{"compound": "FeCrTeO6", "space_group": "P42nm", "method": "r²SCAN+U", "energy lowering from the most stable collinear to a spiral spin structure [meV per magnetic atom]": 0.0, "turn angle per unit length of the magnetic spiral [° per nm]": 0, "canting angle from collinear alignment of the spin spiral's closest spins that rotate relative to each other [deg]": 0.00, "relative reduction in the energy cost of a spin twist due to competing magnetic couplings [%]": 15}
{"compound": "Pd5InSi", "space_group": "P4/mmm", "method": "r²SCAN", "magnetization M [μB/atom]": 0.00}
{"compound": "ZnGaPS", "space_group": "R3m", "method": "r²SCAN", "enthalpy of formation [eV/atom]": -0.73}
{"compound": "BaO7P2Zn", "space_group": "#2", "method": "r²SCAN0", "average volume per atom [A^3/atom]": 12.9, "expt.": "volume = 13.01 Å³/atom (diffraction)"}
{"compound": "RbNbF6 (rubidium niobium fluoride)", "space_group": "#148", "method": "r²SCAN", "average volume per atom [A^3/atom]": 16.2}
{"compound": "Rb2LiMnH6 (rubidium lithium manganese hydride)", "space_group": "#164", "method": "r²SCAN", "calculated bandgap energy [eV]": 0.81}
{"compound": "Ni5Ge (nickel germanide)", "space_group": "#67", "system": "(001) facet", "method": "r²SCAN", "surface energy [J/m2]": 1.98}
{"compound": "As3Cd2PSn2", "space_group": "#5", "system": "start: r²SCAN", "method": "GW (G₀W₀@r²SCAN)", "calculated bandgap energy [eV]": 0.39}
{"compound": "GeNiO3", "space_group": "#148", "method": "r²SCAN+U", "calculated bandgap energy [eV]": 3.70}
{"compound": "(100) AsRb3S3 surface", "space_group": "#198", "method": "r²SCAN", "E_vac − E_VBM [eV]": 3.71}
{"compound": "CrB4 (chromium boride)", "space_group": "#229", "method": "r²SCAN", "magnetization M [μB/atom]": 0.00}
{"compound": "(11-22) CNTi6 surface", "space_group": "#163", "method": "r²SCAN", "surface energy [J/m2]": 2.26}
{"compound": "V-Zn compound V3Zn", "space_group": "#65", "method": "r²SCAN", "remark": "the magnetic order is undecided", "magnetization M [μB/atom]": 0.00}
{"compound": "Ti-Tc-Pt compound Ti4Tc3Pt", "space_group": "#47", "method": "r²SCAN", "magnetization M [μB/atom]": 0.00}
{"compound": "YVO3 (yttrium vanadium oxide)", "space_group": "#62", "method": "r²SCAN+DMFT on the frontier bands at 600 K, paramagnetic", "paramagnetic band gap from DMFT on the frontier bands [eV]": 1.68, "lasting local magnetic moment from dynamical mean-field theory for the frontier bands [Bohr magnetons]": 2, "expt.": "band gap = 1.5 eV (orthorhombic perovskite, G-type spin and C-type orbital order, single crystal, 10 K, reflectivity with Kramers-Kronig analysis)"}
{"compound": "Sr4H7 (strontium hydride)", "space_group": "#215", "method": "r²SCAN", "shear modulus μ [GPa]": 23, "Young's modulus [GPa]": 56}